DFT results

* O2Ti in P3_221: PET-OMat-S+D3(BJ) (machine-learned potential) volume per atom 17.3 Å³/atom; vs expt.: O2Ti (P42/mnm): volume = 10.39 Å³/atom (300 K, diffraction)
* MoTe4Ti in P-3m1, -2% (0001) biaxial strain: rev-vdW-DF2 volume per atom 25.6 Å³/atom
* ordered Hf0.5Zr0.5Si in Pmn2_1: PET-OMAD-S (machine-learned potential) volume per atom 17.0 Å³/atom
* CdPbSSe in P3m1: PBE volume per atom 32.5 Å³/atom
* Co8NbTi3 in P-4m2, -1% [110] uniaxial strain: PET-OMat-S (machine-learned potential) volume per atom 12.3 Å³/atom
* ordered Ge2.5Si0.5N4 in R-3m: PET-OMAD-S+D3(BJ) (machine-learned potential) volume per atom 9.5 Å³/atom
* AgTaAs2 in R-3m: PBE volume per atom 19.2 Å³/atom
* CoFePt2Ni4 in Pmmm, -0.8% biaxial strain in the (001) plane: MACE-MPA-0 (machine-learned potential) volume per atom 12.4 Å³/atom
* AsRuTi in P-62m, at p = 2 GPa: PBEsol volume per atom 14.5 Å³/atom
* Si2CGe in R3m, +4.5% biaxial strain in the (0001) plane: PBE volume per atom 17.5 Å³/atom
* As2B3GaN2 in Pmm2, at p = 6 GPa: rVV10 volume per atom 13.0 Å³/atom
* AgInO2 in P3m1, at p = 4 GPa: PET-MAD-S 1.6 (machine-learned potential) volume per atom 15.5 Å³/atom; vs expt.: AgInO2 (R-3m) at ambient pressure: volume = 14.63 Å³/atom (diffraction)
* wurtzite BN, -3% [0001] uniaxial strain: non-SCC DFTB (tight binding) volume per atom 6.2 Å³/atom; vs expt.: unstrained BN (F-43m): volume = 5.91 Å³/atom (diffraction)
* Pb5Si2Sn in P3m1, at p = 3 GPa: PBE volume per atom 33.6 Å³/atom
* Pt2Se6Ti in P-3m1: GFN1-xTB (tight binding) volume per atom 18.7 Å³/atom
* high-temperature cubic Ni3Sn: r2SCAN volume per atom 12.6 Å³/atom; vs expt.: volume = 13.37 Å³/atom (diffraction)
* ordered ZnS0.5Se0.5 in P6_3mc, +1% (0001) biaxial strain: PBE volume per atom 22.2 Å³/atom
* K2RbBiCl6 in Fm-3m, at 4.5 GPa: optB88-vdW volume per atom 32.1 Å³/atom
* rocksalt NZr, +2% [001] uniaxial strain: PW91 volume per atom 12.4 Å³/atom; vs expt.: unstrained NZr (Fm-3m): volume = 11.99 Å³/atom (diffraction)
* ordered MoSe0.5Te1.5 in Imm2, +1% (010) biaxial strain: rev-vdW-DF2 volume per atom 24.8 Å³/atom
* ordered ZnSn0.5Ge0.5O3 in R3, +2% (0001) biaxial strain: r2SCAN volume per atom 10.6 Å³/atom
* GeN2OSi in Cm: PET-OMAD-S+D3(BJ) (machine-learned potential) volume per atom 12.6 Å³/atom
* Co5Fe3 in Pmm2, +1.5% [001] uniaxial strain: PBE volume per atom 11.5 Å³/atom
* MgSn3O4 in P4mm: PBE+D3(BJ) volume per atom 17.3 Å³/atom
* C2CrTi in R-3m: PBE volume per atom 9.2 Å³/atom
* LaO3Sc in R-3c: PBEsol volume per atom 13.0 Å³/atom; vs expt.: LaO3Sc (Pnma): volume = 13.31 Å³/atom (diffraction)
* ordered Hf0.5Ti0.5MoC2 in C2/m, -3% [010] uniaxial strain: PET-MAD-S 1.6 (machine-learned potential) volume per atom 10.7 Å³/atom
* TaTi in Cmmm, -1.5% [100] uniaxial strain: EAM (force field) volume per atom 17.8 Å³/atom
* ordered Si0.5Ge0.5 in Cm: PBEsol volume per atom 21.3 Å³/atom
* ordered Sc0.25Al0.75N in Pm-3m: LDA volume per atom 8.9 Å³/atom
* GaLaO3 in C2/m: SevenNet-l3i5 (machine-learned potential) volume per atom 15.3 Å³/atom; vs expt.: GaLaO3 (Pnma): volume = 11.74 Å³/atom (diffraction)
* Na3Cl2Br in I4/mmm, +1% biaxial strain in the (110) plane: SevenNet-0 (machine-learned potential) volume per atom 24.9 Å³/atom